Simulation summary

compound & symmetry & measured & theory & result \\
\hline
orthorhombic LaHfTaO$_6$ & P2$_1$2$_1$2$_1$ & - & HSE06 & high-frequency dielectric constant ε$_∞$ 4.23; min ω$_{opt}$(Γ) 58 cm-1; highest optical phonon frequency for q → 0 including the nonanalytic term 866 cm-1 \\
orthorhombic NdGaO$_3$ & - & electronic permittivity 4.08 (along b, 295 K, infrared generalized ellipsometry) & r²SCAN & high-frequency dielectric constant ε$_∞$ 4.46; min ω$_{opt}$(Γ) 95 cm-1; highest optical phonon frequency for q → 0 including the nonanalytic term 687 cm-1 \\
cubic Lu$_2$Si$_2$O$_7$ & Fd$\bar{3}$m & - & r²SCAN & high-frequency dielectric constant ε$_∞$ 3.82; min ω$_{opt}$(Γ) 41 cm-1; highest optical phonon frequency for q → 0 including the nonanalytic term 806 cm-1 \\
trigonal Ra$_3$(AsO$_4$)$_2$ & P$\bar{3}$m1 & - & r²SCAN & high-frequency dielectric constant ε$_∞$ 3.08; min ω$_{opt}$(Γ) 22 cm-1; highest optical phonon frequency for q → 0 including the nonanalytic term 896 cm-1 \\
AcZrO2N & Pnma & - & r²SCAN & high-frequency dielectric constant ε$_∞$ 6.15; min ω$_{opt}$(Γ) 57 cm-1; highest optical phonon frequency for q → 0 including the nonanalytic term 764 cm-1 \\
tetragonal Ba$_3$O$_2$(O$_2$) & P4/nmm & - & r²SCAN & high-frequency dielectric constant ε$_∞$ 3.76; min ω$_{opt}$(Γ) -16 cm-1; highest optical phonon frequency for q → 0 including the nonanalytic term 917 cm-1 \\
monoclinic LiInHfZrS$_6$ & C2/c & - & r²SCAN & high-frequency dielectric constant ε$_∞$ 6.55 \\
monoclinic MgHfTa$_2$O$_8$ & C2/c & - & HSE06 & high-frequency dielectric constant ε$_∞$ 4.11; min ω$_{opt}$(Γ) 72 cm-1; highest optical phonon frequency for q → 0 including the nonanalytic term 864 cm-1 \\
Sr2MoO5 & P1 & - & HSE06 & high-frequency dielectric constant ε$_∞$ 3.19; min ω$_{opt}$(Γ) 54 cm-1; highest optical phonon frequency for q → 0 including the nonanalytic term 925 cm-1 \\
orthorhombic Sr$_2$ZrSnSi$_2$O$_{10}$ & Pna2$_1$ & - & HSE06 & high-frequency dielectric constant ε$_∞$ 2.90; min ω$_{opt}$(Γ) 39 cm-1; highest optical phonon frequency for q → 0 including the nonanalytic term 1085 cm-1 \\
monoclinic Y$_2$Te$_2$O$_7$ & P2/c & - & r²SCAN & high-frequency dielectric constant ε$_∞$ 4.20; min ω$_{opt}$(Γ) 36 cm-1; highest optical phonon frequency for q → 0 including the nonanalytic term 797 cm-1 \\
CaGe2O5 & Pbam & - & HSE06 & high-frequency dielectric constant ε$_∞$ 3.48; min ω$_{opt}$(Γ) 123 cm-1; highest optical phonon frequency for q → 0 including the nonanalytic term 807 cm-1 \\
Gd2ZrO5 & Cmcm & - & HSE06, on the structure from r2SCAN & high-frequency dielectric constant ε$_∞$ 3.54 \\
orthorhombic Mg$_{10}$Cd$_4$SnTe$_{16}$ & Imm2 & - & r²SCAN & high-frequency dielectric constant ε$_∞$ 6.05 \\
orthorhombic Sc$_2$ZrO$_5$ & Cmcm & - & HSE06 & high-frequency dielectric constant ε$_∞$ 3.69; min ω$_{opt}$(Γ) 119 cm-1; highest optical phonon frequency for q → 0 including the nonanalytic term 838 cm-1 \\
orthorhombic MgZr$_2$O$_5$ & Cmcm & - & HSE06 & high-frequency dielectric constant ε$_∞$ 3.53; min ω$_{opt}$(Γ) 82 cm-1; highest optical phonon frequency for q → 0 including the nonanalytic term 820 cm-1 \\